DFT results

Formula	Symmetry	System	Method	Remark	Result	lab value
NiAgTe2	R-3m	Co substitutional on Ag, 1/7 substitution	DFT (r2SCAN)	-	length of lattice vector a 3.829 Å; c 20.48 Å; average distance from the dopant site to its 6 nearest neighbors 2.577 Å; relative change in volume per atom -0.032 %	-
AlSc3O6	R-3	S substitutional on O (site 2 of 2), 1/24 substitution	hybrid DFT (HSE06)	-	calculated largest gap near EF 5.157 eV; calculated occupied-unoccupied gap 5.157 eV	-
α-W2La2O9	-	Sn substitutional on W (6-fold site), 1/4 substitution	r2SCAN+D3(BJ)	-	total magnetization of the cell 2 μB; max. atomic spin moment ms 0.644 μB	-
Mg3MnO4	I4/mmm	(100) surface, 6.4 Å film	hybrid DFT (HSE06)	not the ground state	mean nearest-neighbor separation 2.097 Å; geometric slab thickness excluding atomic radii 4.391 Å; minimum atomic pair distance r_min 2.071 Å	-
Mo5V4	C2/m	neutral vanadium-site vacancy (site 1 of 2), V-rich limit, 36-atom supercell	MACE-MPA-0 (machine-learned potential)	-	formation enthalpy 3.41 eV	-
(100)-oriented CoIr2 surface	C2/m	thickness t = 9.3 Å	SOGGA	doubtful: it includes the strain energy of another functional's geometry	surface energy 3.55 J/m2	-
(110)-oriented Al5CuPtCo surface	P4mm	thickness t = 8.0 Å	DFT (PBEsol)	-	D(E) averaged from about 0.2 eV below to about 0.2 eV above EF 0.451 states/eV per atom; max. atomic spin moment ms 0.000 μB	-
InAu2Pd	P4/mmm	Pt substitutional on Au, 1/16 substitution	r2SCAN+SOC	-	D(E) averaged from about 0.4 eV below to about 0.4 eV above EF 0.385 states/eV per atom	-
Y2VIr3	R-3m	neutral Y-on-V antisite, 24-atom cell	DFT (r2SCAN)	-	mean outward NN displacement Δr around the defect 0.133 Å; displacement d_max of the most displaced host atom 0.146 Å	-
VIrO5	C2/c	-	DFT (PBEsol)	-	D(E) averaged from about 0.4 eV below to about 0.4 eV above EF 0.476 states/eV per atom	-
HfPt4Se9Te	P3m1	neutral Te-on-Se antisite (site 4 of 9), 45-atom cell, from the pure elements	PET-MAD-S 1.6 (machine-learned potential)	doubtful: it includes the strain energy of another functional's geometry	formation enthalpy 0.19 eV	-
ZnSe	R3m	(11-20) surface, 8.0 Å film	DFT-LDA	-	electron affinity (EA) 3.90 eV	ZnSe (F-43m): electron affinity 4.09 eV (approximate value)
Cd4Hg2S5Te	C222	neutral S vacancy (site 1 of 3), 24-atom cell	DD-r2SCANH	-	calculated largest gap near EF 2.243 eV; calculated occupied-unoccupied gap 2.243 eV	-
(10-10)-oriented Mg2BaLi2Si2 surface	R-3m	thickness t = 6.5 Å	DFT (PBEsol)	-	mean nearest-neighbor separation 2.712 Å; geometric slab thickness excluding atomic radii 6.325 Å; minimum atomic pair distance r_min 2.542 Å	-
AgNCO	P2_1/m	S substitutional on O, 1/8 substitution	GW (G₀W₀@PBEsol)	-	calculated largest gap near EF 2.880 eV; calculated occupied-unoccupied gap 2.880 eV	-
OsCs2O4	I-42m	-	hybrid DFT (HSE06)	-	atomic volume 29.6 Å³/atom	-
(10-10)-oriented IrRu3 surface	P6_3/mmc	thickness t = 9.3 Å	HISS	-	calculated electronic band gap 0.00 eV	-
Ca6S5	C2/m	(010) surface, 17.9 Å film	DFT (PBEsol)	-	surface energy 0.96 J/m2	-
MgYPd4Sn2	R-3m	(11-20) surface, 4.6 Å film	DFT (r2SCAN)	doubtful	D(E) averaged from about 0.2 eV below to about 0.2 eV above EF 0.568 states/eV per atom	-
MgGeO3 ilmenite	-	-	vdW-DF3-opt1	-	calculated largest gap near EF 3.880 eV; calculated occupied-unoccupied gap 3.880 eV	MgGeO3 (Pbca): optical gap 5.68 eV (polycrystal, 295 K, diffuse reflectance)
Ga3AlSeTe5	Cm	S substituting for Se, 1 in 5	MACE-MPA-0 (machine-learned potential)	-	ΔE_sub 0.03 eV	-
SrScPd2Al	I-4m2	Pb substituting for Al, 1 in 5	DFT (r2SCAN)	-	D(E) averaged from about 0.4 eV below to about 0.4 eV above EF 0.678 states/eV per atom	-
RuCuAl4	P4/nbm	-	DFT (r2SCAN)	doubtful: it includes the strain energy of another functional's geometry	formation energy per atom -0.30 eV/atom	-
Ti2Ba3O6	I4/mmm	Sn substitutional on Ti, 1/6 substitution	PET-MAD-S 1.6 (machine-learned potential)	-	ΔE_sub 3.16 eV	-